{"formula": "Li4Ta3NbO12", "sg": "R3", "xc": "PBEsol", "remark": "doubtful", "mean electron mass [electron masses]": 1.12}
{"formula": "zincblende hafnium(IV) carbide (110) surface", "sg": "F-43m, #216", "case": "slab thickness = 5.3 Å", "xc": "PBEsol", "computed band gap [eV]": 0.00}
{"formula": "HfSnO4", "sg": "Cmmm, #65", "case": "neutral hafnium-on-tin antisite (Hf(Sn)), 24-atom supercell at +1.6% (100) epitaxial strain, {110} in tetragonal indexing", "xc": "LDA", "computed widest gap near the Fermi level [eV]": 2.066, "computed gap between filled and empty levels [eV]": 2.066}
{"formula": "L12 MnNi3", "measured": "volume 11.60 Å³/atom (diffraction)", "xc": "MEAM (force field)", "volume [Å³ per atom]": 11.3}
{"formula": "PtAg3Cu4", "sg": "R3m", "xc": "EAM (force field)", "volume [Å³ per atom]": 14.3}
{"formula": "HfTiTe4", "sg": "C2/m, #12", "xc": "PBE+D3(BJ)", "volume [Å³ per atom]": 26.9}
{"formula": "CsLuS2", "sg": "P63/mmc", "case": "neutral S vacancy, 32-atom cell", "xc": "PBEsol", "mean outward shift of the defect site's first shell of neighbours [Å]": 0.078, "largest shift of a host atom [Å]": 0.078}
{"formula": "Hf3WC4", "sg": "R-3m, #166", "xc": "PBEsol", "density of states within about 0.4 eV of the Fermi level [states/eV per atom]": 0.224}
{"formula": "ZnAl (11-20) surface", "sg": "R-3m, #166", "case": "slab thickness = 8.6 Å", "xc": "WC", "remark": "doubtful: it includes the strain energy of another functional's geometry", "surface energy [J/m²]": 1.12}
{"formula": "HfMnGe", "sg": "P-62m, #189", "xc": "PBEsol", "computed band gap [eV]": 0.00}
{"formula": "In4GaAs5", "sg": "Imm2, #44", "xc": "PET-MAD-S 1.6+D3(BJ) (machine-learned potential)", "bulk modulus [GPa]": 58}
{"formula": "In2GaAlAs4 (010) surface", "sg": "Cm, #8", "case": "slab thickness = 4.2 Å", "xc": "LAK", "electron affinity [eV]": 3.42}